Task: estimate the BEEF-vdW result for FrBe2BO3F2 in R32.
Answer: average volume per atom 14.8 Å³/atom

Q: What does GGA-PBEsol give for GaAl3Sb3As in Pm (remark: doubtful: the gap is so narrow that the bands may be inverted)?
A: The mh* (harmonic average over directions) is 0.111 mₑ.

Q: What does HSE give for wolframite-type MgWO4 in P2/c (+2.25% shear strain between [100] and [010])?
A: The calculated smallest direct gap is 4.952 eV.
Measurements on unstrained MgWO4 (wolframite, monoclinic, P2/c) find a band gap of 4.06 eV.

Q: What does GGA-PBEsol give for MnNi3Ga2 in P-3m1 (-0.75% biaxial strain in the (0001) plane)?
A: The average volume per atom is 11.6 Å³/atom.

Task: estimate the SCAN+rVV10 result for CaPtSiGe2 in I4mm (-1.2% biaxial strain in the (110) plane).
Answer: electronic density of states near the Fermi level (within about 0.2 eV) 0.295 states/eV per atom, energy relative to the unstrained structure 2.521 meV atom⁻¹ and mean in-plane normal stress in the tension-positive convention -1.800 GPa

Q: What does PBEsol+D3(BJ) give for silicon monophosphide (SiP) in R3̄m, no. 166 (at 1.5 gigapascals) (remark: without LO-TO splitting)?
A: The ω_max(Γ) is 560 cm⁻¹.
When SiP (Cmc21) at ambient pressure is measured, the highest zone-centre phonon is 554 cm⁻¹ (polarised Raman).

Q: What does r²SCAN+rVV10 give for TiSn₂Se₆ in C2/m, no. 12 (uniaxial ε_[010] = -3.6%, ε⊥ = 0)?
A: The electronic density of states near the Fermi level (within about 0.2 eV) is 0.173 states/eV per atom.

Task: estimate the HSE result for InGaAl2P2Sb2 in P2.
Answer: volumetric mass density 4.373 g/cm^3, mean nearest-neighbour distance 2.497 angstrom, lattice constant a 5.890 angstrom, unit-cell parameter b 5.934 angstrom, unit-cell edge length c 5.910 angstrom and conventional unit-cell parameter β 90.36 °

Q: What does sX-LDA give for Cs₂NiF₅ in P4/mmm, no. 123 (uniaxial ε_[001] = -3.6%, ε⊥ = 0)?
A: The max. atomic spin moment ms is 1.221 μ_B.

Q: What does PET-MAD-S 1.6 (machine-learned potential) give for Nb₂W₅ in R3̄m, no. 166?
A: The lowest zone-centre optic mode frequency (negative when imaginary) is 114.1 cm⁻¹.

Task: estimate the PET-OMat-S+D3(BJ) (machine-learned potential) result for Sr₄TeS₃ in Pm3̄m, no. 221.
Answer: polycrystalline transverse sound velocity 2.733 km s⁻¹ and ΘD (elastic) 291.8 K

Q: What does LDA give for BeMg₃S₄ in P4̄3m, no. 215?
A: The static dielectric constant κ is 7.1.

Task: estimate the HSE06+D3(BJ) result for Zn₂SiGeSe₆ in R3, no. 146.
Answer: ΔEf -0.41 eV per atom

Q: What does GGA-PBEsol give for mercury difluoride (HgF₂) in Fm3̄m, no. 225?
A: The volumetric mass density is 9.290 g/cm^3, the mean nearest-neighbour distance is 2.402 angstrom, the lattice constant a is 5.546 angstrom and the average distance from the Hg site to its 8 nearest neighbors is 2.402 angstrom.
Measurements on it find a = 5.54 Å (fluorite type).

Q: What does MACE-MPA-0 (machine-learned potential) give for ZrRuAuZn in I4̄m2, no. 119?
A: The elastic tensor component C44 is 53.19 GPa, the Poisson's ratio from the Hill-averaged bulk and shear moduli is 0.371, the longitudinal wave speed cL in a polycrystal is 4.507 km s⁻¹, the polycrystalline transverse sound velocity is 2.043 km s⁻¹ and the ΘD (elastic) is 268.1 K.

Task: estimate the PET-OMAD-S (machine-learned potential) result for Zr₂VC₃ in P3̄m1, no. 164.
Answer: lowest zone-centre optic mode frequency (negative when imaginary) 168.6 cm⁻¹